K₈Sn₃SiO₁₂ [Pm] by GGA-PBEsol (remark: doubtful: the cell and its end members may not have kept one structure) => ΔH_mix relative to K₂SnO₃ (Pnma) and K₂SiO₃ (Pnma) 25.74 meV/atom
Ge₄SSe₃ [Pm] by LDA (remark: doubtful: it includes the strain energy of another functional's geometry) => ΔEf -0.24 eV per atom
rhombohedral Ni₃C by r²SCAN (remark: doubtful: it includes the strain energy of another functional's geometry) => ΔEf 0.05 eV per atom [observed: Ni3C (hexagonal, R-3c): formation enthalpy = 36 kJ/mol (298 K)]
NbWSSe3 [P3m1], neutral Se-on-S antisite, 24-atom cell, from the pure elements by GGA-PBE (remark: doubtful: it includes the strain energy of another functional's geometry) => energy of formation 0.46 eV
Zn₂SnSiN₄ [Pc] by r²SCAN => lattice constant a 5.258 Å, b lattice parameter 5.551 Å, c-axis length 8.332 Å, conventional unit cell angle β 129.0 degrees
TiWCN [P3m1] by GGA-PBEsol => N(E) within ~0.4 eV of EF 0.455 states/eV per atom, spin polarisation of the electronic states near the Fermi level -2.21 %, largest single-site spin moment (m_max) 0.256 Bohr magnetons
(112̄0) In₄GaP₅ surface [R3m], 8.2 Å film by r²SCAN => mean distance to the closest neighbouring atom 2.472 Å, slab thickness between the outermost nuclei 6.786 Å, min. internuclear distance 2.316 Å
ThTiB₄ [Cmmm] by GGA-PBEsol => N(E) within ~0.4 eV of EF 0.332 states/eV per atom
(0001) δ-Al₃Ni₂ surface [P3̄m1], 4.9 Å film by GGA-PBE (remark: doubtful) => N(E) within ~0.2 eV of EF 0.400 states/eV per atom
LaAgW2O8 [C2/m] by GGA-PBEsol => ΔEf -2.29 eV per atom
Ga₃Al₂PSb₃As [Cm] by PET-OMat-S (machine-learned potential) => polycrystalline longitudinal sound velocity 4.620 km s⁻¹, transverse wave speed cT in a polycrystalline solid 2.687 km s⁻¹, elastic Debye temperature θD 297.0 K
Ga2AlP3 [I-4m2] by GGA-PBEsol => ΔEf -0.46 eV per atom
CaSnF₆ [R3̄], In dopant on a Sn site (In_Sn), 1 in 4 by revPBE => net spin magnetic moment per cell 1 Bohr magnetons, largest single-site spin moment (m_max) 0.145 Bohr magnetons
Pt₂Si [P31m] by optB88-vdW => N(E) within ~0.4 eV of EF 0.190 states/eV per atom
W4Ag [Fmmm] by EAM (force field) (remark: without LO-TO splitting) => top zone-centre optical mode 227 1/cm
PbSnSe₂Te [R3m], Br dopant on a Te site (Br_Te), 1 in 7 by rVV10 => lattice constant a 4.222 Å, c-axis length 29.46 Å, average distance from the impurity site to the 3 nearest atoms 3.234 Å, atomic volume change ΔΩ/Ω0 0.048 %
InAlGaAs3 [C2221], (110) surface, 16.5 Å film by HSE06@PBE => calculated band gap 0.77 eV
MnAsO₃ [R3m] by rSCAN => N(E) within ~0.4 eV of EF 0.137 states/eV per atom, spin polarisation of the electronic states near the Fermi level 100 %, largest single-site spin moment (m_max) 3.803 Bohr magnetons
Mo₂WS₆ [Cm] by GGA-PBE => calculated band gap 0.83 eV
Mo₆AlSi [Pm3̄], neutral Al vacancy (V_Al), 32-atom cell, from the pure elements by GGA-PBE => energy of formation 3.41 eV
(0001) Zr₂Ta₃ surface [R3̄m], 9.8 Å film by GGA-PBE (remark: doubtful: it includes the strain energy of another functional's geometry) => surface formation energy 1.84 J/m^2
CuPt-ordered InGaAs2 [R3m] by PET-OMat-S (machine-learned potential) => ΔEf -0.26 eV per atom
NbSe₂ [P6₃/mmc], freestanding sheet, 2 layers by SCAN => work function φ 5.66 eV [observed: NbSe2 (P63/mmc): work function = 5.9 eV]
Ta₂O₅ [C2/m] by GGA-PBE (remark: doubtful: it includes the strain energy of another functional's geometry) => ΔEf -2.77 eV per atom [observed: Ta2O5 (phase not stated): formation enthalpy = -2090 kJ/mol, or -3.09 eV/atom (298 K)]
TaC [P6₃mc], neutral C vacancy (V_C) (site 2 of 2), 32-atom cell by GGA-PBEsol => N(E) within ~0.4 eV of EF 0.427 states/eV per atom
ScCu₂GaO₄ [P3̄m1], Zn dopant on a Ga site (Zn_Ga), 1 in 4 by RPBE (remark: doubtful: it includes the strain energy of another functional's geometry) => substitutional energy 1.15 eV
cubic AlP by GGA-PBE => lattice constant a 5.511 Å [observed: a = 5.46 Å (300 K)]
HfZrNbS6 [Cm] by GGA-PBE => N(E) within ~0.2 eV of EF 0.334 states/eV per atom
silver subfluoride (Ag₂F) [P3̄m1], (112̄0) slab, 7.4 Å film by revPBE+D3(BJ) => work function φ 4.18 eV
(100) HfNi₂Si₂ surface [I4/mmm], 7.4 Å film by r²SCAN => N(E) within ~0.2 eV of EF 0.762 states/eV per atom
SnGe [Fmmm] by MS2 => N(E) within ~0.2 eV of EF 0.393 states/eV per atom, average vF 9.021 10⁵ m/s
tetragonal BaTiO₃, neutral Ba vacancy (V_Ba), 30-atom cell, from the pure elements by GGA-PBEsol => energy of formation 9.09 eV